NaCl-type HgSe / DFT-r2SCAN / volume: 23.8 A^3/atom; vs experiment: HgSe (F-43m): volume = 27.98 Å³/atom (diffraction)
PdHgF6 [R-3] / SevenNet-l3i5+D3(BJ) (machine-learned potential) / single-crystal elastic constant C44: 17.16 GPa / isotropic Poisson ratio (VRH): 0.352 / aggregate compressional wave velocity VP: 2.809 km s⁻¹ / aggregate shear-wave velocity VS: 1.342 km s⁻¹ / Debye characteristic temperature from elastic data: 185.1 K
Co6GaAl5 [Cmmm], +1% (001) biaxial strain / DFT-r2SCAN / length of lattice vector a: 4.038 Å / b: 12.11 Å / lattice constant c: 5.611 Å / crystallographic density Dx: 6.757 g/cc / mean NN distance: 2.453 Å / shortest bond length from Co to its first coordination sphere: 2.448 Å
C24H16N2 [P21/c] / SevenNet-l3i5+D3(BJ) (machine-learned potential) / enthalpy of formation: -0.02 eV/atom
Ti2Fe [I4/mmm] / EAM (force field) (remark: doubtful: it relaxed to a cell whose proportions differ from the given one's by over 8%) / G_VRH: 40.45 GPa / isotropic Young's modulus in the Voigt–Reuss–Hill (VRH) scheme: 109.8 GPa / single-crystal elastic constant C11: 140.3 GPa / single-crystal elastic constant C12: 122.4 GPa / single-crystal elastic constant C13: 119.3 GPa / single-crystal elastic constant C33: 153.8 GPa
MgSn2Br6 [C2/m] / r2SCAN+rVV10 / me*: 0.50 m0
Ag3Cl5 [C2/m] / vdW-DF2 / D(E) averaged from about 0.2 eV below to about 0.2 eV above EF: 0.408 states/eV per atom
Ge4Sn2STe5 [P3m1] / MACE-MPA-0 (machine-learned potential) / G_VRH: 12.66 GPa / isotropic Young's modulus in the Voigt–Reuss–Hill (VRH) scheme: 33.13 GPa / single-crystal elastic constant C11: 65.20 GPa / single-crystal elastic constant C12: 20.91 GPa / single-crystal elastic constant C13: 20.99 GPa / single-crystal elastic constant C33: 27.55 GPa
Na2Pd3O4 [Immm] / DFT-r2SCAN / length of lattice vector a: 3.059 Å / b: 5.467 Å / lattice constant c: 13.11 Å / crystallographic density Dx: 6.503 g/cc / mean NN distance: 2.113 Å; vs experiment: density = 6.5 g/cm³ (orthorhombic, X-ray density, X-ray diffraction)
Ag5Cu3 [I4mm] / SCAN+rVV10 / D(E) averaged from about 0.2 eV below to about 0.2 eV above EF: 0.243 states/eV per atom
Si5Ge3Sn2 [Cm], +1.5% uniaxial strain along [001] / DFT-r2SCAN / length of lattice vector a: 13.44 Å / b: 4.030 Å / lattice constant c: 10.05 Å / crystallographic density Dx: 4.189 g/cc / mean NN distance: 2.434 Å / shortest bond length from Sn to its first coordination sphere: 2.589 Å
Mn2FeAs [F-43m], +3% (110) biaxial strain / DFT (LDA) / volume: 11.3 A^3/atom
TaNbCo4 [P-6m2] / HSE12s (remark: doubtful: it includes the strain energy of another functional's geometry) / energy relative to the ordered P63mc structure: 0.239 meV per atom
Mo3VSe4Te4 [Pm], uniaxially strained by -4.5% along [010] / DFT-PBEsol / D(E) averaged from about 0.4 eV below to about 0.4 eV above EF: 0.389 states/eV per atom
RhCu7 [Fm-3m], -2% (001) biaxial strain / DFT-PBEsol / volume: 11.6 A^3/atom
Sn3Sb6Te11Se [Cm] / rev-vdW-DF2 / enthalpy of formation: -0.18 eV/atom